Computed values

According to vdW-DF-cx, PdAuIn<sub>2</sub> [P-3m1] has a calculated band gap of 0.00 eV.

According to PBEsol0, CsBiSe<sub>2</sub> [R3m] has a calculated band gap of 2.13 eV.

At the r²SCAN level, Mg<sub>3</sub>RhCd<sub>2</sub> [P4/mmm] shows a bulk modulus of 68 GPa.

According to PBEsol, SrSiN<sub>2</sub> [I-42d] has a static permittivity of 14.9.

At the HSE06 level, NiSnF<sub>6</sub> [R-3] shows an energy of formation of -2.56 eV/atom.

At the rVV10 level, La<sub>4</sub>AsPBr<sub>4</sub> [C2/m] (remark: without LO-TO splitting) shows a top optical phonon of 256 cm-1.

At the r2SCAN+D3(BJ) level, Ga<sub>4</sub>TeS<sub>3</sub> [P3m1] shows an energy of formation of -0.67 eV/atom.

At the PBEsol level, Pb<sub>7</sub>S<sub>2</sub>SeTe<sub>4</sub> [R3m] shows a bulk modulus of 50 GPa.

At the PET-OMat-S (machine-learned potential) level, InAlPSb [R3m] shows an energy of formation of -0.17 eV/atom.

According to SG4, Rh<sub>2</sub>Cu<sub>3</sub> [R-3m] (+1.5% biaxial strain in the (0001) plane, other dimensions held) has a density of states within about 0.2 eV of the Fermi level of 0.896 states/eV per atom, an energy relative to the unstrained cell of 8.220 meV/atom and a mean in-plane stress, positive in tension of 6.976 GPa.

According to TM, Pt<sub>3</sub>Au [Cmmm] has a density of states within about 0.2 eV of the Fermi level of 1.180 states/eV per atom.

According to PET-MAD-S 1.6 (machine-learned potential), BaGa2S2Te2 [Cccm] has a bulk modulus of 28 GPa.

According to PBEsol, MgNi<sub>2</sub>Al [Fm-3m] has a phonon-limited resistivity at 300 K of 4.7 μΩ cm.

At the HSE06 level, SrCa<sub>2</sub>Se<sub>3</sub> [P-3m1] shows a mean electron mass of 0.38 m_e.

At the r²SCAN level, Hf3Al2B4 [R32] (+0.8% uniaxial strain along [1-100]) shows a lattice constant a of 6.024 Å, a lattice constant c of 10.75 Å, a density of 9.378 g/cm³, a mean distance to the nearest neighbour of 2.106 Å, a shortest distance from B to its first shell of neighbours of 1.785 Å and a longest distance from B to its first shell of neighbours of 1.791 Å.

According to HSE06, 3R beta-CuCNS [R3m] (+2% uniaxial strain along [11-20], other dimensions held) has a calculated band gap of 3.49 eV. Experiment gives CuCNS (β, R3m) an optical gap of 3.6 eV (p-type, absorption edge at 345 nm, diffuse reflectance).

According to r²SCAN, potassium tellurite (K<sub>2</sub>TeO<sub>3</sub>) [Cc] has a static permittivity of 6.3.

According to PET-OMAD-S (machine-learned potential), In<sub>2</sub>Ga<sub>2</sub>BAs<sub>5</sub> [I-4m2] (remark: without LO-TO splitting) has a top optical phonon of 522 cm-1.

According to PET-MAD-S 1.6 (machine-learned potential), CsGaSbH [P3m1] has a volume of 28.2 Å³/atom.

At the PET-OMat-S (machine-learned potential) level, Ga<sub>2</sub>BN<sub>2</sub>P [Imm2] shows an energy of formation of -0.41 eV/atom.

At the PET-MAD-S 1.6 (machine-learned potential) level, Ga2AlPAs2 [I-4m2] shows an energy of formation of -0.52 eV/atom.

At the r2SCAN+SOC level, MoSi<sub>3</sub>C<sub>4</sub> [P3m1] shows a calculated band gap of 0.00 eV.

According to r²SCAN, La2Fe2Si2C [C2/m] has a calculated band gap of 0.00 eV.

According to optPBE-vdW, CdZnS<sub>2</sub> [P-4m2] (at 0.5 GPa) has a volume of 23.1 Å³/atom.

At the PBEsol level, Sc3InY2N6 [P3m1] shows a bulk modulus of 190 GPa.

At the PBEsol level, MnFe2Co3 [P4/mmm] (remark: without LO-TO splitting) shows a top optical phonon of 304 cm-1.

According to HSE06, SrPdSb [P-6m2] has a volume of 27.5 Å³/atom.

According to SCAN0, Ba<sub>3</sub>HfZr<sub>2</sub>O<sub>9</sub> [P-3m1] (+3.38% shear strain between [0001] and [11-20]) has a calculated band gap of 5.82 eV.

According to WC, BaMnPF [P4/nmm] has a volume of 18.3 Å³/atom. When it is measured, the volume is 20.75 Å³/atom (293 K, diffraction).

According to MGGAC, In<sub>2</sub>Al<sub>3</sub>AsSb<sub>4</sub> [R3m] has a calculated smallest direct gap of 0.888 eV.

At the PBEsol level, Ga<sub>2</sub>InSb<sub>2</sub> [P-3m1] shows a bulk modulus of 43 GPa.

At the HSE06 level, CoPt<sub>4</sub>Ni [P4/mmm] (+2.25% uniaxial strain along [100], other dimensions held) shows a density of states within about 0.2 eV of the Fermi level of 0.352 states/eV per atom, a spin polarisation near the Fermi level of -14.45 %, a largest spin moment on one atom of 2.469 μB, an energy relative to the unstrained cell of 8.649 meV/atom and a uniaxial stress, positive in tension of 8.203 GPa.